Simulation summary

With DFT-PBEsol, we obtain for orthorhombic CoAl7 (space group Pmmm, No. 47) a mean atomic volume of 14.7 A^3/atom. Calculations on monoclinic Pd2Ni2SiGe3 (space group Pm, No. 6) (+2.4% biaxial strain in the (001) plane) with DFT-PBE yield a mean atomic volume of 15.1 A^3/atom. Calculations on tetragonal TiTaCo6 (space group P4/mmm, No. 123) with PET-OMat-S (machine-learned potential) yield a mean atomic volume of 11.7 A^3/atom. In experiments on unstrained Na2PtO2 (Immm), the volume is 13.71 Å³/atom (diffraction). With DFT (LDA), we obtain for Na2PtO2 (space group Immm) (-2.4% biaxial strain in the (001) plane) a mean atomic volume of 12.6 A^3/atom. Calculations on hexagonal Nb4P2O (space group P-6m2, No. 187) (at 8 GPa) with DFT-PBEsol yield a mean atomic volume of 14.8 A^3/atom. As measured, GaN (P63mc) at ambient pressure has a volume of 11.52 Å³/atom (diffraction). With LAK, we obtain for zinc-blende GaN (space group F-43m) (at 3 GPa) a mean atomic volume of 11.6 A^3/atom. With DFT (LDA), we obtain for trigonal Ge2SbGaTe5 (space group P3m1, No. 156) a mean atomic volume of 27.0 A^3/atom. Calculations on rhombohedral SnHg4SeTe4 (space group R3m, No. 160) with rev-vdW-DF2 yield a mean atomic volume of 28.0 A^3/atom. Calculations on tetragonal Ca2TiGeN4 (space group I-4, No. 82) with DFT-PBEsol yield a mean atomic volume of 13.7 A^3/atom. In the lab, TaC (Fm-3m) shows a volume of 11.04 Å³/atom (diffraction). Calculations on rock-salt tantalum carbide (space group Fm-3m, No. 225) with DFT-PBEsol yield a mean atomic volume of 11.0 A^3/atom. With DFT-PBEsol, we obtain for cubic sodium thioarsenate (Na3AsS4) (space group I-43m, No. 217) a mean atomic volume of 21.3 A^3/atom. With MACE-MPA-0 (machine-learned potential), we obtain for orthorhombic W3MoC4 (space group Amm2, No. 38) (+0.75% uniaxial strain along [100]) a mean atomic volume of 10.3 A^3/atom. Calculations on monoclinic Cd4S2SeTe (space group C2/m, No. 12) with DFT-r2SCAN yield a mean atomic volume of 23.0 A^3/atom. Calculations on GeSi3O8 (space group C2) (+1.5% biaxial strain in the (001) plane) with DFT-PBE yield a mean atomic volume of 15.7 A^3/atom. With SevenNet-l3i5 (machine-learned potential), we obtain for Li2NiAlO4 (space group C2/m) (+1.5% biaxial strain in the (001) plane) a mean atomic volume of 8.6 A^3/atom. Calculations on hexagonal NbSSe (space group P-6m2, No. 187) with DFT (LDA) yield a mean atomic volume of 19.7 A^3/atom. In the lab, NaNiF3 (Pnma) shows a volume of 11.42 Å³/atom (293 K, diffraction). With PBE+U, we obtain for perovskite sodium nickel fluoride a mean atomic volume of 11.8 A^3/atom. Calculations on L11 NiCu with DFT-PBEsol yield a mean atomic volume of 10.7 A^3/atom. With revPBE+D3(BJ), we obtain for rhombohedral PbSnPAs (space group R3m, No. 160) a mean atomic volume of 32.2 A^3/atom. Calculations on Sn2SSe (space group R-3m) (-2% biaxial strain in the (10-10) plane) with PET-OMAD-S (machine-learned potential) yield a mean atomic volume of 24.5 A^3/atom. With MACE-MPA-0 (machine-learned potential), we obtain for rhombohedral Nb2Co3Ag (space group R-3m, No. 166) (-1% uniaxial strain along [1-100]) a mean atomic volume of 14.0 A^3/atom. Calculations on TiNiAl2 (space group I4/mmm) (+3% uniaxial strain along [001]) with DFT-PBE yield a mean atomic volume of 14.2 A^3/atom. With DFT-PBE, we obtain for tetragonal Ge2HfTiO6 (space group P4/mmm, No. 123) a mean atomic volume of 12.8 A^3/atom. Calculations on Lu2FeCoC2 (space group Pmmm) (-1.2% biaxial strain in the (100) plane) with PET-OMat-S (machine-learned potential) yield a mean atomic volume of 14.0 A^3/atom.